{"formula": "ZnCs2Ge3Te8", "sg": "P2_12_12_1", "xc": "DFT (PBE)", "calculated smallest valence-to-conduction band separation at the same k-point [eV]": 0.51, "experimental value": "band gap 1.07 eV (orthorhombic)"}
{"formula": "barium pentatitanate", "sg": "P2_1/c", "xc": "DFT (LDA)", "V/N [Å³/atom]": 11.3, "experimental value": "volume 11.77 Å³/atom (diffraction)"}
{"formula": "thallium bismuth telluride", "sg": "R-3m", "case": "using the r2SCAN-rVV10 relaxed structure", "xc": "r2SCAN0", "calculated smallest valence-to-conduction band separation at the same k-point [eV]": 1.33}
{"formula": "Ga3Nb5", "sg": "I4/mcm", "xc": "OFR2", "a-axis lattice constant [Å]": 10.264, "lattice constant c [Å]": 5.042, "experimental value": "a = 10.301, c = 5.06 Å (diffraction structure refinement)"}